Computed values

Q: What does DFT-r2SCAN give for La₂YO₄ (space group Fd3̄m, #227)?
A: The magnetization M is 0.00 μB/atom.

Task: estimate the DFT-r2SCAN result for Hf₂(CN₂)N₂ (space group P3̄m1, #164).
Answer: density 8.22 g/cm^3, energy relative to competing phases -38 meV atom⁻¹ and energy of cohesion 6.96 eV per atom

Task: estimate the r2SCAN+rVV10 result for Li₅Ir₄H (space group P6₃/mmc, #194).
Answer: average volume per atom 12.0 Å³/atom

Q: What does r2SCAN+rVV10 give for zinc diarsenide (space group P4₁2₁2, #92)?
A: The enthalpy of formation is -0.20 eV per atom.
In experiments on ZnAs2 (P21/c), the formation enthalpy is -0.145 eV/atom (298 K).

Task: estimate the linear response in r2SCAN result for Ti4Be2C5 (space group P-3m1).
Answer: λe-ph 0.21

Task: estimate the r2SCAN+U result for Cs2CuO2 (space group Immm).
Answer: average volume per atom 26.2 Å³/atom
In experiments on Cs2CuO2 (I4/mmm), the volume is 23.03 Å³/atom (diffraction).

Q: What does HSE06, on the structure from r2SCAN+U, of the electrons alone, at long wavelengths give for Ba₂Gd₂Cu₂Ti₂O₁₁ (space group Pmc2₁, #26)?
A: The index of refraction (n) is 2.203 and the double refraction is 0.129.

Task: estimate the Boltzmann equation in PET-MAD, on a structure that the potential relaxed and DFT didn't result for TlLa2VW2O12 (space group P-1) (temperature: 300).
Answer: mean LTC at 300 K (phonon Boltzmann equation, machine-learned force field) 0.77 W m⁻¹ K⁻¹, lattice contribution to the thermal conductivity at 300 K, maximum over all directions (Boltzmann transport, machine-learnt potential) 1.02 W m⁻¹ K⁻¹, phonon thermal conductivity κph in the direction where it is lowest, from the Boltzmann equation with an ML potential at 300 K 0.54 W m⁻¹ K⁻¹, lattice thermal conductivity anisotropy ratio κ_max/κ_min at 300 K (BTE, machine-learned potential) 1.88, average isotopically pure lattice thermal conductivity at 300 K (BTE, machine-learning potential) 0.77 W m⁻¹ K⁻¹ and average phonon broadening relative to mode frequency at 300 K from the BTE with a machine-learning force field 5.01 %

Task: estimate the DFT-PBEsol result for V₄NiB₄ (space group C2/m, #12).
Answer: ρ(300 K) 24.5 μΩ·cm

Q: What does DFT-r2SCAN give for zinc-blende GaSb (space group F-43m) (temperature: 300)?
A: The c-axis phonon thermal conductivity κph at T = 300 K (Boltzmann transport equation, r²SCAN meta-GGA) is 37.89 W m⁻¹ K⁻¹.
As measured, it has a thermal conductivity of 0.33 W/(cm K) (zincblende).

Task: estimate the r2SCAN+rVV10, from the optical spectrum result for SrCuPH (space group P4/nmm, #129).
Answer: plasma frequency of the conduction electrons 3.64 eV

Q: What does a learned potential, on a structure that the potential relaxed and DFT didn't give for Mg₂Ga₂C₅N₁₀ (space group C2, #5)?
A: The MLIP-relaxed volume (no DFT relaxation) is 14.57 Å³/atom, the energy of formation ΔEf from a machine-learned interatomic potential at the geometry optimized with that potential rather than DFT is -0.192 eV per atom and the ΔE_MLIP vs. competing phases (MLIP-relaxed, not DFT-relaxed) is 248 meV atom⁻¹.

Task: estimate the DFT-r2SCAN result for KVS₂ (space group R3̄m, #166) (remark: the magnetic order is undecided).
Answer: magnetization M 0.50 μB/atom

Task: estimate the DFT-PBEsol result for the (130) surface plane of MoBeSi (space group Fdd2, #43).
Answer: E_surf 2.43 J/m^2

Task: estimate the DFT-r2SCAN result for ZnGaGeN₃ (space group C222₁, #20).
Answer: density 6.10 g/cm^3, energy relative to competing phases 13 meV atom⁻¹ and energy of cohesion 4.19 eV per atom

Q: What does r2SCAN+rVV10 give for PbGeAsO₆ (space group P312, #149)?
A: The density is 7.16 g/cm^3, the energy relative to competing phases is 45 meV atom⁻¹, the energy of cohesion is 4.53 eV per atom and the N(EF) is 0.22 per eV per atom.

Task: estimate the Meep, on r2SCAN+rVV10 with the gap of HSE06 result for CsGeSbS₄ (space group P2₁, #4).
Answer: extinction ratio of the wire-grid polariser at a wavelength of 193 nm 31.9 dB and TM transmittance of the wire-grid polarizer at 193 nm 27 %

Task: estimate the a learned potential, quasi-harmonic to first order, on a structure that the potential relaxed and DFT didn't result for hafnium germanate (space group I4₁/a, #88).
Answer: MLIP-predicted CLTE at T = 300 K, averaged over the three axes 4.2 10⁻⁶/K, mean αL (ML potential, 300–1000 K) 5.5 10⁻⁶/K, MLIP-predicted mode-averaged Gruneisen parameter at T = 300 K 1.08, αV KT (300 K, ML potential) 3.06 MPa/K, MLIP-predicted coefficient of thermal expansion αa at 300 K 3.2 10⁻⁶/K and linear thermal expansivity parallel to b at T = 300 K (machine-learned force field) 3.2 10⁻⁶/K

Task: estimate the DFT-HSE06 result for NaAg₂TaSeS₃ (space group Pmn2₁, #31).
Answer: computed direct gap Eg^dir 2.78 eV

Task: estimate the DFT-r2SCAN result for TaV₅Si₂ (space group P4̄m2, #115).
Answer: magnetization M 0.20 μB/atom

Q: What does DFT-r2SCAN give for Pt4HgZn3 (space group Pmmm)?
A: The magnetization M is 0.00 μB/atom.

Task: estimate the DD-RSH-CAM with spin-orbit coupling result for tetragonal scheelite bismuth vanadium tetraoxide.
Answer: computed E_gap 3.67 eV

Task: estimate the DFT-r2SCAN result for Au₄Ga₃RhO₈ (space group P6₃/mmc, #194).
Answer: magnetization M 0.00 μB/atom

Q: What does an independent-particle absorption spectrum (r2SCAN+rVV10, shifted to HSE06's gap) give for LiGaSi₂SeS (space group P3̄m1, #164)?
A: The computed energy of the absorption threshold above the fundamental gap is 0.94 eV, the optical anisotropy Δn (589 nm) is 0.085 and the real refractive index (589 nm) is 2.99.

Q: What does Boltzmann equation in PET-MAD, on a structure that the potential relaxed and DFT didn't give for AlNb₃O₆ (space group P6₃22, #182) (temperature: 300)?
A: The mean LTC at 300 K (phonon Boltzmann equation, machine-learned force field) is 22.04 W m⁻¹ K⁻¹, the lattice contribution to the thermal conductivity at 300 K, maximum over all directions (Boltzmann transport, machine-learnt potential) is 26.60 W m⁻¹ K⁻¹, the phonon thermal conductivity κph in the direction where it is lowest, from the Boltzmann equation with an ML potential at 300 K is 12.92 W m⁻¹ K⁻¹, the lattice thermal conductivity anisotropy ratio κ_max/κ_min at 300 K (BTE, machine-learned potential) is 2.06, the average isotopically pure lattice thermal conductivity at 300 K (BTE, machine-learning potential) is 22.25 W m⁻¹ K⁻¹ and the average phonon broadening relative to mode frequency at 300 K from the BTE with a machine-learning force field is 0.74 %.

Q: What does linear response in PBEsol give for zirconium dodecaboride (space group Fm3̄m, #225)?
A: The λe-ph is 0.56.

Q: What does DFT-PBEsol give for TiCoRuAl (space group F4̄3m, #216)?
A: The density is 7.62 g/cm^3, the energy relative to competing phases is -29 meV atom⁻¹ and the N(EF) is 0.05 per eV per atom.

Task: estimate the DFT-r2SCAN result for Ti₂Nb₂W₂Zn (space group I4/mmm, #139).
Answer: enthalpy of formation -0.10 eV per atom

Task: estimate the DFT-r2SCAN result for HfTa₂MoC₄ (space group R3̄m, #166).
Answer: average volume per atom 11.2 Å³/atom

Q: What does Boltzmann equation in r2SCAN give for ZrSn2O6 (space group P42/mnm) (temperature: 300)?
A: The directionally averaged lattice contribution to the thermal conductivity at 300 K (DFT, r2SCAN) is 25.0 W m⁻¹ K⁻¹, the r2SCAN BTE phonon thermal conductivity κph in the direction of poorest heat conduction at 300 K is 22.74 W m⁻¹ K⁻¹, the highest-to-lowest directional ratio of lattice thermal conductivity κl at 300 K obtained by solving the BTE with r2SCAN force constants is 1.30, the average frequency-normalised phonon linewidth at 300 K (Boltzmann transport, r2SCAN) is 1.14 % and the proportion of κL due to wave-like phonon tunnelling at 300 K (Boltzmann equation, r2SCAN) is 2.15 %.

Task: estimate the DFT-r2SCAN result for YRhN2 (space group R-3m).
Answer: bulk elastic modulus 236 GPa

Task: estimate the DFT-r2SCAN result for Ti₅HgB₈ (space group R3̄m, #166).
Answer: magnetization M 0.00 μB/atom